Computed values

Q: What does DFT (PBE) give for AuAg2Sb3 [Fmm2]?
A: The electronic DOS in a window of about ±0.2 eV centered on the Fermi energy is 0.435 states/eV per atom.

Q: What does r2SCAN meta-GGA give for SnCdS2 [P4/mmm] (+1% [100] uniaxial strain)?
A: The electronic DOS in a window of about ±0.2 eV centered on the Fermi energy is 0.157 states/eV per atom, the ⟨vF⟩ is 6.904 10⁵ m/s, the E_strained − E_unstrained is 0.362 meV atom⁻¹ and the σ_uniaxial (tensile > 0) is 0.649 GPa.

Q: What does PBE+D3(BJ) give for 1T-PtSe2 [P-3m1]?
A: The electronic DOS in a window of about ±0.2 eV centered on the Fermi energy is 0.233 states/eV per atom.

Q: What does LAK give for D023 hafnium trialuminide?
A: The electronic DOS in a window of about ±0.2 eV centered on the Fermi energy is 0.269 states/eV per atom.

Task: estimate the DFT-LDA result for yttrium hexaboride [Pm-3m] ((111) plane strained biaxially by +2.25%).
Answer: electronic DOS in a window of about ±0.2 eV centered on the Fermi energy 0.118 states/eV per atom, E_strained − E_unstrained 5.637 meV atom⁻¹ and average in-plane stress (tensile positive) 4.418 GPa

Q: What does WC give for WC-type niobium mononitride [P-6m2] ((10-10) plane strained biaxially by +2.4%)?
A: The electronic DOS in a window of about ±0.2 eV centered on the Fermi energy is 0.091 states/eV per atom.

Task: estimate the r2SCAN meta-GGA result for Si7C [P3m1].
Answer: electronic DOS in a window of about ±0.2 eV centered on the Fermi energy 0.064 states/eV per atom

Measurements on unstrained PtMn (P4/mmm) find an ordered moment of 4.3 μB (powder, for Mn, 295 K, neutron diffraction).
Task: estimate the optB88-vdW result for CuAu-I-type PtMn ((110) plane strained biaxially by +1%) (remark: not the ground state).
Answer: electronic DOS in a window of about ±0.2 eV centered on the Fermi energy 0.506 states/eV per atom, ⟨vF⟩ 5.320 10⁵ m/s, electron spin polarization in an energy window around EF -31.24 %, max. atomic spin moment ms 3.799 μ_B, E_strained − E_unstrained 2.238 meV atom⁻¹ and average in-plane stress (tensile positive) 2.321 GPa